Crystal & Space group & System & Method & Result & expt. \\
\hline
CsRuHgAs & Pmmn & - & r²SCAN & cell volume per atom 30.0 Å³ per atom & - \\
CsFO3W & #8 & - & PBE0 & calculated Eg^dir 5.22 eV; ρ 6.27 g/cm3 & - \\
LiScPt2 & Fm-3m & wavelength: 633, thickness: 10 & GGA-PBEsol & color coordinate b* 20; metric chroma (C*) 21; solar-weighted absorptance of a planar surface 28 %; visible light transmittance of a film 10 nm thick 39 %; width of the photon-energy range with indefinite permittivity 0.00 eV; reflectance difference between polarizations at 633 nm 0 points & - \\
O6Ru2Sr & #162 & - & r²SCAN & maximum local magnetic moment 1.41 μ_B; volume magnetization μ0M 0.00 T; lowest energy among non-FM spin configurations, referenced to FM -207 meV per magnetic atom & ordered moment = 1.4 μB (for Ru, roughly) \\
Al5Ga2Ge3Sb6 & #44 & - & r²SCAN & calculated band gap Eg 0.00 eV & - \\
InLi2Mg2 & #160 & non-spin-polarized & r²SCAN & enthalpy of formation -0.21 eV per atom & - \\
Cu4MgZn8 & #139 & - & a learned potential, at 300 K with vibrations, on a structure that the potential relaxed and DFT didn't & MLIP atomic volume at 300 K with phonon contributions 14.44 Å³ per atom & - \\
AgBi2Na2 & #38 & - & r²SCAN with spin-orbit coupling & r2SCAN mean spin splitting at EF 68 meV & - \\